Calculated properties

GGA-PBEsol run on NbVW intermetallic in P3̄m1, No. 164 finished: volume = 15.3 Å³/atom
GGA-PBEsol run on BaAuSn intermetallic in P6₃/mmc, No. 194, +1.5% (112̄0) biaxial strain finished: volume = 31.2 Å³/atom
PBEsol+D3 run on CsBrF₂ in Pnnm, No. 58 (remark: doubtful: it relaxed to a cell whose proportions differ from the given one's by over 8%) finished: volume = 26.6 Å³/atom
r²SCAN run on Pd₅In intermetallic in P6̄2m, No. 189 finished: volume = 15.6 Å³/atom
CHGNet 0.3.0 (machine-learned potential) run on niobium carbide (Nb₂C) in P3̄m1, No. 164, -2.4% axial strain in the [0001] direction finished: volume = 14.4 Å³/atom
r2SCAN+SOC run on Ti₃Mo intermetallic in Immm, No. 71 finished: volume = 16.6 Å³/atom
MACE-MPA-0 (machine-learned potential) run on Cs₂TaOBr₃Cl₂ in Fmm2, No. 42 finished: volume = 35.7 Å³/atom
PET-OMAD-S (machine-learned potential) run on Mg₄Pt₃AuGa₂ intermetallic in C2, No. 5, +1% (001) biaxial strain finished: volume = 17.7 Å³/atom
AM05 run on magnesium silver gallium telluride (Mg₂AgGaTe₄) in I4̄2m, No. 121 finished: volume = 32.2 Å³/atom
HSE run on GdFe₂ intermetallic in F4̄3m, No. 216 (remark: doubtful) finished: volume = 17.7 Å³/atom
PET-OMat-S (machine-learned potential) run on Ga₂AlB₂P₅ in R3m, No. 160 finished: volume = 17.0 Å³/atom
r²SCAN run on MgHgO2 in R-3m, at 8 GPa finished: volume = 12.5 Å³/atom
SCAN+rVV10 run on zincblende BeSe in F4̄3m, No. 216 finished: volume = 17.0 Å³/atom
r²SCAN run on SrHOCl in P63mc finished: volume = 18.6 Å³/atom
HSE06+D3(BJ) run on ordered GeS₁.₂₅Se₀.₇₅ in Pm, No. 6 finished: volume = 19.8 Å³/atom
SevenNet-0+D3(BJ) (machine-learned potential) run on magnesium molybdenum nitride (MgMoN₂) in P6₃/mmc, No. 194, +1% (0001) biaxial strain finished: volume = 9.8 Å³/atom; vs experiment: unstrained MgMoN2 (P63/mmc): volume 9.68 Å³/atom (298 K, diffraction)
DFT-LDA run on half-Heusler ZrIrSb finished: volume = 20.2 Å³/atom
GAM run on rubidium silver chloride (RbAg₂Cl₃) in Immm, No. 71 finished: volume = 29.0 Å³/atom
bond-order (force field) run on hexagonal CdTe, +0.5% axial strain in the [0001] direction finished: volume = 34.2 Å³/atom; vs experiment: unstrained CdTe (F-43m): volume 34.01 Å³/atom (diffraction)
GGA-PBEsol run on Ag₂ZnSiS₄ in Pmn2₁, No. 31, -1% (001) biaxial strain finished: volume = 19.9 Å³/atom
TPSS run on ordered Sn₀.₁₂₅Ge₀.₆₂₅Si₀.₂₅ in Cmm2, No. 35, +4.5% (001) biaxial strain finished: volume = 25.5 Å³/atom
GGA-PBEsol run on TiNb₂ intermetallic in I4/mmm, No. 139 (remark: doubtful: it relaxed to a cell whose proportions differ from the given one's by over 8%) finished: volume = 17.1 Å³/atom
HSE run on zirconium vanadium indium carbide (Zr₃VIn₂C₂) in P3m1, No. 156 finished: volume = 16.9 Å³/atom
N12-SX run on ordered In₀.₇₅Ga₀.₂₅P₀.₇₅As₀.₂₅ in Pm, No. 6 finished: volume = 24.7 Å³/atom